Computed values

ScHfAg2 in P4/mmm | GGA-PBEsol | electronic DOS in a window of about ±0.4 eV centered on the Fermi energy 1.069 states/eV per atom
Mg3ICl5 in P31m, 2D slab, number of layers: 1 | PET-OMAD-S+D3(BJ) (machine-learned potential) | cleavage energy Ecl 0.26 J m-2
Pt3SeS5 in P3m1 | rev-vdW-DF2 | unit cell dimension a 3.616 Å | c-axis lattice parameter 14.75 Å
wurtzite GaP in P63mc, (10-10) surface, 13.5 Å film | revPBE (remark: doubtful: it includes the strain energy of another functional's geometry) | surface energy 0.60 J m-2 [measured: GaP (F-43m): surface energy = 2.6 J/m² (single crystal, (100) face, indentation bend fracture)]
L12 TiRh3, neutral point defect Rh_Ti, 32-site supercell | r²SCAN | mean radial displacement of the defect's first coordination shell (positive outward) -0.019 Å | largest host-atom relaxation distance 0.019 Å
InGaPAs(010) in Pm, slab thickness = 14.2 Å | GGA-PBEsol | nearest-neighbor distance averaged over all atoms 2.418 Å | film thickness measured between the outermost atomic centers 13.06 Å | shortest nearest-neighbor distance 2.320 Å
MoTe4Br in P-1, 2D slab, 2L | r²SCAN | ionization energy 5.13 eV
LuZrAu4 in C2/m | GGA-PBE | shortest nearest-neighbor distance 2.920 Å
TaNbP2 in Imm2, point defect Ge_P (next to 4 Nb and 2 Ta), substituted fraction x = 1/18 | GGA-PBE | ΔE_sub 1.75 eV
WMoO4 in Cm, 2D slab, 5L | PBE+D3(BJ) | cleavage energy Ecl 0.50 J m-2
α-trisilicon tetranitride in P31c, point defect Se_N (site 1 of 4), substituted fraction x = 1/16 | AM05 (remark: doubtful: it includes the strain energy of another functional's geometry) | ΔE_sub 6.65 eV
Al2PSb in R3m, (11-20) surface, 16.6 Å film | GGA-PBEsol | calculated min. direct gap 0.884 eV
MgP2TiS6 in C2, 2D slab, 2L | r²SCAN (remark: not the ground state) | magnetic moment 0.20 μB/atom
GaAl4P5(100) in I-4, slab thickness = 17.4 Å | HSE06@PBE | E_vac − E_CBM 4.45 eV
Si2CGe in P-4m2, neutral point defect Ge_Si (next to 2 C), 32-site supercell | GFN1-xTB (tight binding) | electronic DOS in a window of about ±0.4 eV centered on the Fermi energy 0.054 states/eV per atom
SrLaPd4As4 in C2/m, (010) surface, 6.5 Å film | GGA-PBE (remark: doubtful: it includes the strain energy of another functional's geometry) | surface energy 0.95 J m-2
rutile zinc(II) fluoride, point defect Ag_Zn, 12.5% Ag-doped, under +1.6% (001) epitaxial strain | GGA-PBE | total spin magnetic moment of the cell 1 Bohr magnetons | highest spin moment of any atom 0.534 Bohr magnetons
Sn2S3Se in Pmc21, point defect Bi_Se, substituted fraction x = 1/4 | r²SCAN (remark: doubtful: it includes the strain energy of another functional's geometry) | ΔE_sub 1.94 eV
xenotime-type lutetium(III) phosphate | GGA-PBEsol | unit cell dimension a 6.795 Å | c-axis lattice parameter 5.951 Å [measured: a = 6.792, c = 5.954 Å (zircon)]
TiSi2TaC4 in P3m1, point defect Al_Si (site 1 of 2), 25% Al-doped | GGA-PBE | unit cell dimension a 3.269 Å | c-axis lattice parameter 10.76 Å | mean distance between the dopant and its 4 nearest neighbours 2.007 Å | change in cell volume per atom 2.178 %
In4AlP2As3 in C2 | GGA-PBEsol | calculated band gap 0.44 eV
zirconium(III) chloride in P63/mcm | DFT-LDA (remark: doubtful) | electronic DOS in a window of about ±0.4 eV centered on the Fermi energy 0.272 states/eV per atom
Nb2CS2 in R-3m, 2D slab, number of layers: 1 | r2SCAN+D3(BJ) | formation energy -1.04 eV/atom
2H-carborundum in P63mc | r²SCAN | volume 10.3 Å^3/atom [measured: volume = 10.34 Å³/atom (diffraction)]
SnGeSeTe in Pm, 2D slab, 2L | rev-vdW-DF2 (remark: doubtful) | ionization energy 4.97 eV
B2 AlRu in Pm-3m, point defect Sc_Al, 12.5% Sc-doped | PBE+SOC (remark: doubtful) | electronic DOS in a window of about ±0.4 eV centered on the Fermi energy 0.756 states/eV per atom
ScAlTaVO8 in I-4 | GGA-PBEsol | calculated band gap 1.99 eV
CdHgZn2S4 in Pm | Stillinger-Weber (force field) | bulk modulus K 83 GPa
HfTiCl8 in P-1 | SevenNet-0+D3(BJ) (machine-learned potential) | isotropic shear modulus μ (Hill approximation) 7.05 GPa | E_Hill 17.90 GPa | highest Γ-point phonon frequency of the simulation cell 392.6 cm^-1 | Poisson's ratio from the Hill-averaged bulk and shear moduli 0.269
CuPt-ordered In2PAs in R3m, (11-20) surface, 6.3 Å film | PBE+D3(BJ) | ionization energy 4.97 eV
rock-salt TaC in Fm-3m, P substituting for C, 1 in 16 | GGA-PBEsol | electronic DOS in a window of about ±0.4 eV centered on the Fermi energy 0.299 states/eV per atom
Nb3B2 in P4/mbm, Ta substituting for Nb (6-fold site), 1 in 18 | r²SCAN | ΔE_sub -0.01 eV